[PBE+U] Tl2CoFeF7 [Imma]: magnetization M = 0.18 μB/atom
[PET-OMAD-S (machine-learned potential)] BAs [Fm-3m]: volume = 11.9 Å3/atom [observed: BAs (F-43m): volume = 13.63 Å³/atom (diffraction)]
[GW (G0W0 from PBE)] alpha-PtO2 [P-3m1], +1.2% isotropic strain within the (0001) plane: calculated band gap = 2.36 eV [observed: PtO2 (P-3m1): band gap = 1.3 eV (film, optical)]
[PBEsol] B2NAs [P3m1]: Voigt–Reuss–Hill shear modulus = 113.4 GPa, Young's modulus (Voigt–Reuss–Hill average) = 284.5 GPa, elastic tensor component C11 = 321.2 GPa, elastic tensor component C12 = 145.6 GPa, elastic tensor component C13 = 59.80 GPa, elastic tensor component C33 = 584.6 GPa